* SnIrZr [P$\bar{6}$2c]: DFT-PBE volume 19.5 Å³/atom; vs experimental value: SnIrZr (P-62m): volume = 18.88 Å³/atom (diffraction)
* α-CuSCN: r2SCAN+rVV10 volume 15.8 Å³/atom; vs experimental value: volume = 16.53 Å³/atom (diffraction)
* CuLaOSe [P4/nmm]: DFT-PBE volume 18.4 Å³/atom; vs experimental value: volume = 18.19 Å³/atom (diffraction)
* sulvanite NbCu$_{3}$Se$_{4}$ [P$\bar{4}$3m]: vdW-DF3-opt2 volume 22.2 Å³/atom
* cubic CsPbCl3 [Pm-3m]: revPBE volume 39.7 Å³/atom; vs experimental value: volume = 35.22 Å³/atom (diffraction)
* SbSeI [Pnma]: HSEsol volume 31.3 Å³/atom; vs experimental value: volume = 31.15 Å³/atom (diffraction)
* RbH2PO4 [I-42d]: rev-vdW-DF2 volume 13.0 Å³/atom; vs experimental value: RbH2PO4 (Fdd2): volume = 13.04 Å³/atom (diffraction)
* NaBO$_{2}$ [R$\bar{3}$c]: MS2 volume 10.7 Å³/atom; vs experimental value: volume = 11.08 Å³/atom (diffraction)
* ZrI3 [Pmmn]: r2SCAN+D4 volume 39.8 Å³/atom; vs experimental value: ZrI3 (P63/mcm): volume = 37.78 Å³/atom (diffraction)
* ζ-Fe2N-type V$_{2}$C: SCAN volume 10.7 Å³/atom; vs experimental value: volume = 10.99 Å³/atom (diffraction)
* alpha-NiS [P6$_{3}$/mmc]: RPBE volume 14.0 Å³/atom; vs experimental value: volume = 13.60 Å³/atom (diffraction)
* jeppeite (Ti$_{6}$K$_{2}$O$_{13}$) [C2/m]: revPBE volume 13.3 Å³/atom; vs experimental value: volume = 12.73 Å³/atom (diffraction)
* MnBr2 [P-3m1]: DFT (r2SCAN) volume 28.1 Å³/atom
* YRh2 [Fd-3m]: BLYP volume 18.7 Å³/atom; vs experimental value: volume = 17.29 Å³/atom (diffraction)
* CuBiOSe [P4/nmm]: DFT (r2SCAN) volume 17.3 Å³/atom
* CsGeI3 [R3m]: hybrid DFT (HSE06) volume 45.0 Å³/atom; vs experimental value: volume = 42.79 Å³/atom (293 K, diffraction)